cadmium manganite (#74) by r2SCAN+rVV10 -> formation energy -1.78 eV atom⁻¹
Ba3ScCa2O9 (P-3m1) by DFT-PBEsol -> formation energy -2.21 eV atom⁻¹
Au9InSn2 (#187), -3% biaxial strain in the (0001) plane by DFT (r2SCAN) (remark: doubtful) -> total energy per atom referenced to zero strain 6.739 meV atom⁻¹
CoPd2Cu4 (#160) by EAM (force field) -> cell volume per atom 12.8 Å³ per atom
TaMnGe (#189) by DFT (r2SCAN) -> density of states within about 0.2 eV of the Fermi energy 0.822 states/eV per atom, spin polarisation near the Fermi level -36.35 %, largest atomic spin magnetic moment 2.899 μB
Mn2Co3Ge (#164) by RPA@PBEsol (remark: doubtful: it includes the strain energy of another functional's geometry) -> formation energy -0.18 eV atom⁻¹
AlInSe3 (R3m) by PET-OMAD-S+D3(BJ) (machine-learned potential) -> elastic stiffness c44 7.48 GPa, ν_H 0.402
orthorhombic molybdenum digermanide by DFT (r2SCAN) -> lattice parameter a 6.351 Å, unit-cell parameter b 3.460 Å, c lattice constant 8.576 Å, mass per unit volume 8.502 g/cc, average distance from each atom to its closest neighbor 2.591 Å [observed: a = 6.343, b = 3.451, c = 8.582 Å (diffraction, on the paper's own axes); MoGe2 (β, MoSi2 type, I4/mmm): density 8.91 g/cm³ (X-ray)]
Rb2K2AuBr2Cl (P2/m), +1.2% biaxial strain in the (001) plane by BEEF-vdW -> total energy per atom referenced to zero strain 0.561 meV atom⁻¹, mean biaxial stress (tension positive) 0.212 GPa
Fe3Cu2 (#164) by DFT-PBEsol -> density of states within about 0.2 eV of the Fermi energy 0.811 states/eV per atom, spin polarisation near the Fermi level -71.98 %, largest atomic spin magnetic moment 2.667 μB, magnetocrystalline anisotropy energy per unit volume (positive values favor an easy axis) -0.332 MJ/m³, m_L (most magnetic element) 0.067 μB
Co2TaAl (P4/mmm), on the lattice of Ti2TaAl by rSCAN -> density of states within about 0.2 eV of the Fermi energy 0.372 states/eV per atom, average Fermi velocity 3.946 10⁵ m/s, spin polarisation near the Fermi level 46.14 %, largest atomic spin magnetic moment 1.409 μB [observed: unstrained Co2TaAl (Fm-3m): ordered moment 0.75 μB (for Co)]
BaAgAsS4 (#82) by SCAN -> computed E_g^dir 2.139 eV
Ti2Sn (#194) by hybrid DFT (HSE06) -> isotropic shear modulus μ (Hill approximation) 73.47 GPa, Hill Young's modulus E_H 185.2 GPa, elastic stiffness c11 240.8 GPa, elastic stiffness c12 105.7 GPa, elastic stiffness c13 47.19 GPa, elastic stiffness c33 279.7 GPa
magnesium hexafluorotitanate (#148) by SevenNet-l3i5 (machine-learned potential) (remark: doubtful) -> cell volume per atom 14.6 Å³ per atom
C2H12N12O4 (#15), at 4 GPa by HSE06+D3 -> cell volume per atom 8.1 Å³ per atom [observed: C2H12N12O4 (C2/c) at ambient pressure: volume 9.21 Å³/atom (173 K, diffraction)]
Rb2MgH4 (I4/mmm) by DFT-PBEsol -> bulk elastic modulus 21 GPa
CsNaPdSi2 (#187) by hybrid DFT (HSE06) -> formation energy 0.01 eV atom⁻¹
LaPtPb2Si (#107), +1.2% uniaxial strain along [110] by DFT (r2SCAN) -> cell volume per atom 24.9 Å³ per atom
ScIrCoGe (F-43m) by DFT (r2SCAN) -> density of states within about 0.2 eV of the Fermi energy 0.295 states/eV per atom, average Fermi velocity 5.241 10⁵ m/s, spin polarisation near the Fermi level 79.46 %, isotropic shear modulus μ (Hill approximation) 63.85 GPa, Hill Young's modulus E_H 170.7 GPa, elastic stiffness c11 237.3 GPa
TaNiGa (#63) by DFT-PBEsol -> formation energy -0.32 eV atom⁻¹
FeSi2 (Fm-3m), +1.5% shear strain between [110] and [001] by DFT-PBEsol -> computed band gap 0.00 eV [observed: unstrained FeSi2 (orthorhombic β, Cmce): band gap 0.85 eV (298 K, direct)]
pyrite-type iridium disulfide by HSE12+SOC -> cell volume per atom 15.2 Å³ per atom [observed: IrS2 (Pnma): volume 16.54 Å³/atom (diffraction)]
In2AsP (Pmc21) by DFT-PBEsol -> cell volume per atom 26.8 Å³ per atom
Ag2MnSnS4 (#82) by mBEEF -> harmonic average of the effective mass of holes over crystal directions 0.636 m_e, largest atomic spin magnetic moment 4.305 μB